DFT results

Formula, Space group, Case, Theory, Electron-phonon mass enhancement parameter λ, lab value
Ge2 Pd5, C2/c, -, linear response in r2SCAN, 0.463, -
Be4 Li1 Ni1, F4̄3m, -, linear response in r2SCAN, 0.51, -
S2 Sc4 Si1, Cmc2₁, -, linear response in r2SCAN, 0.38, -
Sc3S4, Cmmm, -, linear response in PBEsol, 0.23, -
B3 Mo2, P6₃/mmc, -, linear response in r2SCAN, 0.74, -
Re3 Ru1 Y2, P6₃/mmc, -, linear response in PBEsol, 0.88, -
Mo1 Sc1 Si1, Pnma, -, linear response in r2SCAN, 0.23, -
In1 Mg1 Sc1, P6₃/mmc, -, linear response in r2SCAN, 0.09, -
Ba1 Li10 Mg2, Fmmm, -, linear response in PBEsol, 0.42, -
Ge4 Sc1 Ti1, Amm2, -, linear response in r2SCAN, 0.32, -
Al4 Ca3 Si6, P3̄m1, -, linear response in r2SCAN, 0.30, -
Mo1 Nb3, Fm3̄m, -, linear response in r2SCAN, 0.84, "Mo1 Nb3 (alloy, Im-3m): electron–phonon coupling constant = 0.573 (by McMillan's formula, McMillan formula)"
Cd3 La1 Rh1, P2₁/m, -, linear response in r2SCAN, 0.41, -
Ge1 O1 Ti3, Cmcm, -, linear response in r2SCAN, 0.43, -
Nd1 Sb2 Th1, I4₁/amd, -, linear response in r2SCAN, 0.24, -
Nb4GaC2, Cmcm, -, linear response in r2SCAN, 0.43, -
Sr2Pd4As3, I-4m2, -, linear response in r2SCAN, 0.41, -
Ge2 La1 Pd1 Rh1, P4/nmm, -, linear response in r2SCAN, 0.79, -
In1 Ni2 Pr2, P4/mbm, -, linear response in r2SCAN, 0.52, -
C2 Ta1 V1, R3̄m, -, linear response in PBEsol, 0.75, -
La4 Mg1, I4/m, spin-orbit: if heavy, linear response in r2SCAN, 1.87, -
Sc6MgRu5, Immm, -, linear response in r2SCAN, 0.26, -
Zr5Al2C3, R-3m, -, linear response in r2SCAN, 0.35, -
N5 Ta4, I4/m, -, linear response in PBEsol, 0.689, -
B2 Mo1 Nb2, P4/mbm, -, linear response in r2SCAN, 0.24, -
N3 Sc2 Zr1, Immm, -, linear response in PBEsol, 0.33, -
C40 TaSi₂, -, -, linear response in r2SCAN, 0.38, -
B2 NiSi, Pm3̄m, -, linear response in r2SCAN, 0.48, -
Ga1 S3 Sc4, I4/mmm, -, linear response in r2SCAN, 0.22, -
Ca1 N3 Ti2, Immm, -, linear response in r2SCAN, 0.38, -
Ti5NbC5, C2/m, -, linear response in r2SCAN, 0.31, -
D022 HfGa3, I4/mmm, -, linear response in r2SCAN, 0.29, -